DFT results

- alpha-Cr$_{2}$O$_{3}$: DFT-r2SCAN cell length a 4.944 Å, c-axis lattice parameter 13.642 Å [experimental value: a = 4.96, c = 13.584 Å]
- β-CdP$_{2}$: B3LYP calculated VBM–CBM gap 2.58 eV [experimental value: band gap = 2.02 eV (single crystal, 293 K)]
- marcasite FeTe2 [Pnnm]: r2SCAN+D4 formation energy from the elements -0.10 eV per atom [experimental value: formation enthalpy = -17.2 kcal/mol (298 K)]
- Ca$_{2}$N [R$\bar{3}$m, No. 166]: vdW-DF2 elastic stiffness constant C$_{33}$ 53.1 GPa, elastic stiffness constant C$_{44}$ 3.4 GPa, elastic stiffness constant C$_{66}$ 35.9 GPa
- BeBr2 [Ibam]: revPBE (remark: it relaxed far from the starting structure) volume 50.9 Å^3/atom [experimental value: volume = 26.77 Å³/atom (diffraction)]
- MAX-phase V$_{2}$GeC: HSE06+D3 volume 11.0 Å^3/atom
- post-perovskite IrCaO$_{3}$: revPBE elastic stiffness constant C$_{33}$ 310 GPa, elastic stiffness constant C$_{44}$ 50.9 GPa, elastic stiffness constant C$_{66}$ 59.6 GPa
- FePS$_{3}$ [C2/m, No. 12]: HSE06+D3 (remark: D3 may have made this false; in its own antiferromagnetic order) magnetic moment 0.00 μ_B/atom
- chalcopyrite CdSiAs2 [I-42d]: r2SCANh optical permittivity ε$_{opt}$ 10.5 [experimental value: electronic permittivity = 11.6 (in the basal plane)]
- Na$_{2}$Be$_{4}$B$_{4}$O$_{11}$ [P1, No. 1]: vdW-DF2 volume 10.0 Å^3/atom
- alpha-BiB$_{3}$O$_{6}$ [C2, No. 5]: BLYP (remark: it relaxed far from the starting structure) formation energy from the elements -2.24 eV per atom
- ZnNa$_{2}$Ge$_{2}$S$_{6}$ [Cc, No. 9], r²SCAN-relaxed geometry: G0W0@r2SCAN, plus r2SCAN's shift by spin-orbit coupling calculated VBM–CBM gap 4.18 eV [experimental value: band gap = 3.25 eV]
- monoclinic MnCuO$_{2}$: BEEF-vdW (remark: in its own antiferromagnetic order) magnetic moment 0.00 μ_B/atom
- Ti4Ni2O [Fd-3m]: DFT-PBE polycrystalline shear modulus G 73.0 GPa, E$_{iso}$ 192 GPa, Poisson's ratio (polycrystalline average) 0.313, elastic stiffness constant C$_{11}$ 271 GPa, elastic stiffness constant C$_{12}$ 121 GPa, elastic stiffness constant C$_{13}$ 121 GPa [experimental value: Ti4Ni2O (phase not stated): Young's modulus = 261.9 GPa (reaction phase in brazed joint, nanoindentation)]
- Li$_{2}$Mo$_{2}$O$_{11}$Se$_{2}$ [Pmn2$_{1}$, No. 31], r²SCAN-relaxed geometry: mTASK calculated direct gap E$_{g}$^dir 3.17 eV
- rhombohedral perovskite AlLaO$_{3}$: PBE+D3 polycrystalline shear modulus G 94.2 GPa, E$_{iso}$ 242 GPa, Poisson's ratio (polycrystalline average) 0.286, elastic stiffness constant C$_{11}$ 322 GPa, elastic stiffness constant C$_{12}$ 141 GPa, elastic stiffness constant C$_{13}$ 98.7 GPa [experimental value: C11 = 337 GPa (Brillouin scattering and ultrasound), C12 = 151 GPa (Brillouin scattering and ultrasound), C13 = 93 GPa (Brillouin scattering and ultrasound)]
- perovskite KMgF3 [Pm-3m]: optB86b-vdW bulk elastic modulus 72 GPa [experimental value: bulk modulus = 75.1 GPa (adiabatic)]
- cubic ZrC: HSE06+D3 bulk elastic modulus 252 GPa [experimental value: bulk modulus = 223 GPa (cubic, polycrystal, 293 K)]
- α-BeH$_{2}$ [Ibam, No. 72]: DFT-HSE06 volume 7.8 Å^3/atom [experimental value: volume = 8.09 Å³/atom (diffraction)]
- chalcopyrite GaAgS$_{2}$ [I$\bar{4}$2d, No. 122], r²SCAN-relaxed geometry: HISS calculated direct gap E$_{g}$^dir 2.79 eV [experimental value: band gap = 2.7 eV]
- tetragonal BaC$_{2}$: DFT (LDA) cell length a 4.258 Å, c-axis lattice parameter 7.113 Å [experimental value: a = 4.39, c = 7.04 Å (tetragonal CaC2 type)]
- antiferroelectric KCN: vdW-DF-cx polycrystalline shear modulus G 5.64 GPa, E$_{iso}$ 15.1 GPa, Poisson's ratio (polycrystalline average) 0.337
- diamond cubic Si [Fd-3m]: B3LYP elastic stiffness constant C$_{33}$ 163 GPa, elastic stiffness constant C$_{44}$ 82.9 GPa, elastic stiffness constant C$_{66}$ 82.9 GPa [experimental value: C33 = 165.7 GPa (single crystal, literature standard; sample axes, axes 1 and 2 not cube axes), C44 = 79.51 GPa (single crystal, 298 K, pure, ultrasonic)]
- scheelite-type WEuO$_{4}$: B3LYP calculated VBM–CBM gap 2.26 eV